Calculations on NiVBaP₂ [I4̄m2] with DFT (PBEsol) yield a mean atomic volume of 18.6 Å³/atom.
Calculations on AlZn₃ [R3̄m] with hybrid DFT (HSE06) yield a mean atomic volume of 15.5 Å³/atom.
With DFT-LDA, we obtain for Al₃Fe₂ [P3̄m1] a mean atomic volume of 13.5 Å³/atom.
Calculations on enargite (Cu₃AsS₄) (+0.5% equibiaxial strain in (100)) with DFT (r2SCAN) yield a mean atomic volume of 18.2 Å³/atom. In the lab, unstrained Cu3AsS4 (Pmn21) shows a volume of 18.27 Å³/atom (diffraction).